Calculated properties

Measurements on Se2Ta (P63/mmc) find a work function of 5.5 eV (film, 4 layers, in-situ ultraviolet photoemission). When an isolated sheet of rhombohedral Se2Ta in R-3m (2 layers) is calculated with rVV10, the work function is 4.83 eV.